First-principles data

According to r2SCAN+U, Fe2MgO6Pd (R3, No. 146) has a calculated least direct gap of 1.86 eV.
According to DFT-r2SCAN, LuVRh2SbAs (P-4m2) has a calculated least direct gap of 1.01 eV.
At the DFT-HSE06 level, AsCdGaS (Pmn21, No. 31) shows a calculated least direct gap of 1.56 eV.
According to DFT-HSE06, Ga2Te5 (C2/m, No. 12) has a calculated least direct gap of 1.22 eV. In experiments on Ga2Te5 (I4/m), the smallest direct gap is 1.36 eV (film, optical absorption corrected for scattering).
According to DFT-HSE06, BaAgScTe3 (Cmcm) has a calculated least direct gap of 1.40 eV.
At the DFT-HSE06 level, Hg2BeTe3 (Cc) shows a calculated least direct gap of 1.16 eV.
According to DFT-HSE06, Mo2OsTe4 (P-1, No. 2) has a calculated least direct gap of 0.90 eV.
According to DFT-HSE06, NaO2Ta (P63/mmc, No. 194) has a calculated least direct gap of 2.40 eV.
According to DFT-HSE06, CuBS2 (R3c) has a calculated least direct gap of 2.34 eV. Experiment gives CuBS2 (I-42d) an optical gap of 3.61 eV (at an unstated temperature, by diffuse reflectance, on a powder).
At the DFT-HSE06 level, O3Rb2Si (P63/m, No. 176) shows a calculated least direct gap of 3.60 eV and a calculated band gap with spin-orbit coupling of 3.60 eV.
At the r2SCAN+D4 level, Te2SO7 (Pmn21) shows a calculated least direct gap of 4.10 eV.
At the DFT-HSE06 level, orthorhombic BLaO3 shows a calculated least direct gap of 6.72 eV and a calculated band gap with spin-orbit coupling of 6.68 eV.
According to DFT-HSE06, ClH2HgN (Pmma, No. 51) has a calculated least direct gap of 3.98 eV.
At the DFT-HSE06 level, Fe2OsTe6 (P-31m, No. 162) shows a calculated least direct gap of 0.49 eV.
At the DFT-HSE06 level, rhombohedral BiAlO3 (R3c) shows a calculated least direct gap of 4.14 eV and a calculated band gap with spin-orbit coupling of 3.71 eV.
According to r2SCAN+rVV10, Na2OS2Ti (P21/c, No. 14) has a calculated least direct gap of 2.83 eV.
At the DFT-HSE06 level, AlO4W (C2/m, No. 12) shows a calculated least direct gap of 2.39 eV, a density of 7.73 g/cm³ and an energy above competing phases of -12 meV/atom. In experiments on AlO4W (C2/m), the density is 7.69 g/cm³ (single crystal).
According to DFT-HSE06, La4O5Te (I-4m2) has a calculated least direct gap of 2.19 eV.
According to DFT-HSE06, AuO2Pr (R-3m, No. 166) (remark: 4f levels left out) has a calculated least direct gap of 3.70 eV.
According to PBE0, Cl2Mg (Fd-3m, No. 227) has a calculated least direct gap of 7.67 eV, a density of 2.27 g/cm³ and an energy above competing phases of 6 meV/atom. Measurements on Cl2Mg (R-3m) find a band gap of 9.2 eV. Measurements on Cl2Mg (hexagonal, R-3m) find a density of 2.325 g/cm³ (observed).
According to DFT-HSE06, SrCa3O4 (Pm-3m) has a calculated least direct gap of 5.02 eV.
At the DFT-HSE06 level, CaO6Ta2 (P-31m, No. 162) shows a calculated least direct gap of 5.92 eV, a calculated band gap with spin-orbit coupling of 5.90 eV, a density of 6.86 g/cm³ and an energy above competing phases of 29 meV/atom. When CaO6Ta2 (phase not stated) is measured, the band gap is 4.0 eV.
At the DFT-HSE06 level, LiPtTiTl (F-43m, No. 216) shows a calculated least direct gap of 1.87 eV and a calculated band gap with spin-orbit coupling of 1.25 eV.
At the r2SCANh level, O3TeZn (Pnma, No. 62) shows a calculated least direct gap of 4.56 eV, a calculated band gap with spin-orbit coupling of 4.38 eV, a density of 6.57 g/cm³ and an energy above competing phases of 71 meV/atom. In the lab, O3TeZn (Pbca) shows a density of 5.31 g/cm³ (experimental, not X-ray density).